Within PBE+D3(BJ), a sheet of In2PBr in Pmn21 (1 layer) is found to have an electron affinity of 5.2 eV.

Within LDA, the point defect Li_i^{0} in CaCH2O3Cl in C2/m, no. 12 (supercell size: 32 atoms) is found to have a net spin moment of the cell of 0.993 μB and a largest spin moment on one atom of 0.101 μB.

BaLiO6ReSr in F-43m, no. 216 was studied in PBE, where its electron effective mass equals 0.98 electron masses.

Within PBE, the (001) surface of diamond cubic Si in Fd-3m (21.7 Å film, hydrogen-capped) is found to have an ionization energy of 4.8 eV.

Within PBEsol, the (001) surface plane of galena (PbS) in Fm-3m, no. 225 (11.8 Å slab) is found to have a mean distance to the nearest neighbour of 2.728 Å, a distance between the film's outermost nuclei of 8.748 Å and a shortest distance between two atoms of 2.720 Å.

Within LDA, ordered InGa0.5Al0.5O3 in Cm, no. 8 is found to have an electron effective mass of 0.24 electron masses.

Within WC, the (111) surface of Pd in Fm-3m (4.5 Å film) is found to have a work function of 5.4 eV. When it is measured, the work function is 5.67 eV ((111) face, from a review of measurements).

The (001) surface plane of Al4GeO8 in C2/m, no. 12 (22.8 Å slab) was studied in r2SCAN, where its ionization energy equals 6.9 eV.

Within HSE06@PBE, the (010) surface plane of Al3AsP2 in Imm2, no. 44 (11.7 Å slab) is found to have an ionization energy of 5.9 eV.

Within PBEsol, the (110) surface plane of zinc-blende GaP in F-43m, no. 216 (7.7 Å slab) is found to have a surface energy of 0.9 J/m². In experiments on it, the surface energy is 1.9 J/m² (zinc-blende, (110) face).

The point defect V_Ti^{0} in cubic O3SrTi (40-atom supercell, referenced to the pure elements) was studied in r2SCAN (remark: doubtful: it includes the strain energy of another functional's geometry), where its formation energy equals 16.1 eV.

Within PET-OMat-S (machine-learned potential), the (11-20) surface plane of AgCrSeTe in R3m, no. 160 (7.5 Å slab) is found to have a surface energy of 0.4 J/m².

Within PET-OMat-S (machine-learned potential), Co5Fe6Ni in Cmmm, no. 65 is found to have a bulk modulus of 172 GPa.

Within PBEsol, the (11-20) surface plane of ordered Mg0.5Zn0.5O in P3m1, no. 156 (9.9 Å slab) is found to have an electron affinity of 3.9 eV.

A (010) film of TaW (about 12 Å thick ({110} on the underlying cubic axes), with Nb for the outermost Ta) was studied in PBE, where its density of states within about 0.2 eV of the Fermi level equals 0.808 states/eV per atom.

Within optB86b-vdW, SSeW in C2/m, no. 12 (remark: doubtful: it includes the strain energy of another functional's geometry) is found to have a formation energy of -0.8 eV per atom.

Within HSE06@PBE, the (0001) surface plane of epsilon-In2S3 (6.0 Å slab) is found to have an ionization energy of 6.5 eV.

Co2MnNi6Pd3 in Pm, no. 6 was studied in PBEsol, where its volume equals 12 Å³ per atom.

Ba2FeNbO6 in P4/mmm, no. 123 was studied in PBEsol (remark: not the ground state), where its density of states within about 0.4 eV of the Fermi level equals 0.224 states/eV per atom, its spin polarisation near the Fermi level equals -37.29 % and its largest spin moment on one atom equals 3.121 μB.

Within SevenNet-0+D3(BJ) (machine-learned potential), ferroelectric LiTaO3 in R3c is found to have a volume of 11 Å³ per atom. As measured, LiTaO3 (R3c) has a volume of 10.57 Å³/atom (293 K, diffraction).

Within r2SCAN, the point defect Zn_In (site 1 of 3) in As6In7P in R3, no. 146 (sublattice concentration 1/14) is found to have a lattice constant a of 11.28 Å, a lattice constant c of 10.51 Å, a mean distance from the doped site to its 4 nearest neighbours of 2.461 Å and a change in volume per atom of -1.806 %.

Within MACE-MPA-0 (machine-learned potential), Ce2O2Te in I4/mmm, no. 139 is found to have a volume of 21 Å³ per atom. As measured, it has a volume of 21.57 Å³/atom (diffraction).

The (11-20) surface plane of CdMgO3Zn in P3m1, no. 156 (9.4 Å slab) was studied in HSE06@PBE, where its ionization energy equals 6.4 eV.

A (0001)-oriented film of Fe (t ≈ 10 Å, outermost Fe atoms replaced with Ni) was studied in PBE (remark: doubtful), where its density of states within about 0.2 eV of the Fermi level equals 1.441 states/eV per atom, its spin polarisation near the Fermi level equals -20.55 % and its largest spin moment on one atom equals 1.342 μB.

Within optB88-vdW, the point defect Si_Ge^{0} (3-fold site) in C3Ge2Si4Sn in P3m1, no. 156 (supercell size: 30 atoms) is found to have a density of states within about 0.4 eV of the Fermi level of 0.119 states/eV per atom.

The (10-10) surface plane of NiAs-type STi (11.1 Å slab) was studied in MACE-MPA-0 (machine-learned potential), where its surface energy equals 0.9 J/m².

C3NbSi2 in P3m1, no. 156 was studied in r2SCAN, where its density of states within about 0.2 eV of the Fermi level equals 0.452 states/eV per atom.

A nanosheet of orthorhombic PdS2 (thickness 1 layer) was studied in rev-vdW-DF2, where its electron affinity equals 4.6 eV.

The (100) surface plane of AuCsO in Cmcm, no. 63 (8.7 Å slab) was studied in PBE, where its electron affinity equals 1.9 eV.

The point defect Pb_Ga (next to 2 P and 2 Sb) in AsGa3PSb in Imm2, no. 44 (dopant: Pb, 6.67%) was studied in PBEsol, where its lattice constant a equals 4.070 Å, its lattice constant b equals 4.133 Å, its lattice constant c equals 17.29 Å, its mean distance from the doped site to its 4 nearest neighbours equals 2.782 Å and its change in volume per atom equals 2.740 %.

SnSi3 in P3m1 was studied in PBEsol, where its bulk modulus equals 73 GPa.

Within PBE+D3(BJ), the (11-20) surface plane of ordered Hg0.5Mg0.5Se0.5Te0.5 in R3m, no. 160 (13.5 Å slab) is found to have an ionization energy of 5.1 eV.